Computed values

We ran r²SCAN+rVV10 on CuGe3Se4 in #166 and found that its net magnetization is 0.00 μB per atom.
When the (001) surface plane of lutetium scandium aluminum oxide LuScAl2O6 in #26 is calculated with DFT-r2SCAN, the E_surf is 1.78 J/m².
We ran DFT-r2SCAN on Li2UMo2O10 in P-1 and found that its formation enthalpy is -2.52 eV/atom. Experiment gives it a formation enthalpy of -3456 kJ/mol, or -2.388 eV/atom (powder, 298 K, HF solution calorimetry).
When the calcium gallium phosphide Ca3Ga2P4 in #58 is calculated with DFT-HSE06, the computed min. direct gap is 1.32 eV and the computed SOC-corrected band gap is 1.31 eV.
We ran r²SCAN+rVV10 on the (01-11) surface plane of calcium beryllium antimonide CaBe2Sb2 in #164 and found that its E_surf is 0.50 J/m².
We ran DFT-r2SCAN on the titanium vanadium oxide Ti3VO6 in #146 and found that its formation enthalpy is -3.08 eV/atom.
We ran DFT-r2SCAN on the (11-20) surface plane of titanium iron germanide Ti3Fe5Ge2 in #166 (NSP calculation) and found that its E_surf is 2.75 J/m².
When the platinum silicide Pt4Si in #141 is calculated with DFT-r2SCAN, the net magnetization is 0.00 μB per atom.
When MoSiO2(PO4) in #15 is calculated with r²SCAN+U+rVV10, the net magnetization is 0.00 μB per atom.
We ran RPBE on the (001) surface of Mo7C6 in Imm2 (slab: large) and found that its RPBE-calculated hydrogen adsorption energy ΔE_H* is -0.25 eV, its RPBE-calculated adsorption energy E_ads for CO is -0.92 eV and its E_ads(H) − E_ads(CO) (RPBE) is 0.67 eV.
We ran DFT-r2SCAN on the cesium neodymium sulfide CsNdS2 in #194 and found that its formation enthalpy is -2.11 eV/atom.
When the (10-13) surface plane of platinum copper boride Pt2CuB in #194 is calculated with DFT-r2SCAN (remark: perhaps lowered by a distortion), the E_surf is 1.42 J/m².
We ran r²SCAN+rVV10 on the bismuth gallium sulfide BiGaS3 in #6 and found that its cell volume per atom is 23.7 Å3/atom.
When HgBe7Te8 in P1 is calculated with DFT-HSE06, the computed SOC-corrected band gap is 2.17 eV.
When the copper zinc gallium selenide CuZnGaSe3 in #8 is calculated with DFT-HSE06, the cell volume per atom is 22.5 Å3/atom.
We ran r²SCAN+rVV10 on LiBeB5As in #64 and found that its modulus of rigidity is 116 GPa and its Young modulus is 272 GPa.
We ran DFT-r2SCAN on TaCN3 in R-3c and found that its modulus of rigidity is 138 GPa and its Young modulus is 356 GPa.
We ran r²SCAN+U on Ba16CrV7F48 in P-1 and found that its modulus of rigidity is 17 GPa and its Young modulus is 46 GPa.
We ran DFT-HSE06 on AgCuMgSiS4 in #7 and found that its cell volume per atom is 20.4 Å3/atom.
When GeSi5C6 in #115 is calculated with DFT-HSE06, the computed band gap is 2.21 eV.
We ran r²SCAN+rVV10 on AgInSeS in #24 and found that its mass per unit volume is 5.37 g/cm³, its decomposition energy ΔE_d (compound minus competing phases) is 5 meV per atom and its E_coh per atom is 3.42 eV/atom.
When ZnGaIO6 in #150 is calculated with r²SCAN+rVV10, the bulk modulus K is 166 GPa.
When intermetallic Cu2HgGa in #129 is calculated with DFT-r2SCAN, the mass per unit volume is 11.03 g/cm³, the decomposition energy ΔE_d (compound minus competing phases) is 148 meV per atom, the E_coh per atom is 2.71 eV/atom and the DOS(E_F) is 0.28 per eV per atom.
We ran DFT-r2SCAN on the V_N⁰ defect in calcium hafnium nitride CaHf2N3 in #70 (N-rich limit) and found that its E_form is 4.49 eV.
When BiBO3 in #14 is calculated with DFT-r2SCAN, the bulk modulus K is 32 GPa.
When the beryllium aluminum oxide Be15Al4O21 in #8 is calculated with DFT-r2SCAN, the cell volume per atom is 7.4 Å3/atom.
We ran DFT-r2SCAN on the silver zinc fluoride Ag2ZnF4 in #227 and found that its cell volume per atom is 15.2 Å3/atom.
We ran DFT-r2SCAN on the (131) surface of HfGeSi in Cmcm and found that its work function Φ is 4.41 eV.
We ran HSE06+MBD-FI (on r²SCAN+rVV10's structures) on Li2ZnTi21Se42I in R3 (scheme: MBD-FI, parts: layers) (remark: unreliable with an alkali metal) and found that its HSE06 exfoliation energy per unit area with many-body dispersion (MBD-FI) is 6.0 meV/Å².
When the thallium lead bismuth telluride TlPb2BiTe4 in #123 is calculated with DFT-r2SCAN, the cell volume per atom is 34.3 Å3/atom.
When the zinc hafnium nitride Zn2Hf5N4 in #194 is calculated with DFT-r2SCAN, the formation enthalpy is -1.39 eV/atom.
We ran DFT-r2SCAN on the (021) surface of HfAsN in Cmcm and found that its E_surf is 0.83 J/m².